{"formula": "monoclinic GaSe", "sg": "C2/m, #12", "xc": "HSE06", "calculated smallest valence-to-conduction band separation at the same k-point [eV]": 2.16, "calculated Eg (with SOC) [eV]": 2.15, "experiment": "GaSe (P-6m2): smallest direct gap 2.13 eV (10 K, quoted from Cingolani 1988), band gap 1.99 eV (band-edge photoluminescence peak)"}
{"formula": "CePuBr5", "sg": "P21/m", "xc": "HSE06", "calculated smallest valence-to-conduction band separation at the same k-point [eV]": 0.61}
{"formula": "triclinic C8H3Cl3N2O2", "sg": "P-1, #2", "xc": "HSE06", "calculated smallest valence-to-conduction band separation at the same k-point [eV]": 3.92, "calculated Eg (with SOC) [eV]": 3.88}
{"formula": "monoclinic AtCl2CsCu2", "sg": "P21/m, #11", "xc": "r²SCAN+rVV10", "calculated smallest valence-to-conduction band separation at the same k-point [eV]": 2.02, "calculated Eg (with SOC) [eV]": 1.78, "calculated minimum direct band gap with spin-orbit coupling [eV]": 1.78}
{"formula": "orthorhombic N2Pr4Te3", "sg": "Pnma, #62", "xc": "HSE06", "remark": "4f levels left out", "calculated smallest valence-to-conduction band separation at the same k-point [eV]": 1.57, "calculated Eg (with SOC) [eV]": 1.32, "calculated minimum direct band gap with spin-orbit coupling [eV]": 1.53}
{"formula": "monoclinic CrCsHO4", "sg": "P21/c, #14", "xc": "HSE06", "calculated smallest valence-to-conduction band separation at the same k-point [eV]": 4.42, "calculated Eg (with SOC) [eV]": 4.38}
{"formula": "Ca2ZnAsN", "sg": "P21/m", "xc": "HSE06", "calculated smallest valence-to-conduction band separation at the same k-point [eV]": 1.65, "calculated Eg (with SOC) [eV]": 1.45}
{"formula": "monoclinic C4H10N2O", "sg": "P21/c, #14", "xc": "HSE06", "calculated smallest valence-to-conduction band separation at the same k-point [eV]": 7.09, "calculated Eg (with SOC) [eV]": 7.06}